Task: estimate the DFT-PBE result for InCsTe2 [C2/c].
Answer: V/N 45.7 Å³ per atom
In the lab, it shows a volume of 42.56 Å³/atom (293 K, diffraction).

Q: What does revPBE give for Cr2N [P-31m]?
A: The V/N is 10.0 Å³ per atom.
Measurements on it find a volume of 9.97 Å³/atom (diffraction).

Q: What does PBE0 give for Ag2KSbS3 [P-1]?
A: The V/N is 25.7 Å³ per atom.
In the lab, Ag2KSbS3 (P-1) shows a volume of 24.70 Å³/atom (293 K, diffraction).

Task: estimate the hybrid DFT (HSE06) result for W18O49 [P2/m].
Answer: V/N 13.1 Å³ per atom
Experimentally, it has a volume of 13.16 Å³/atom (diffraction).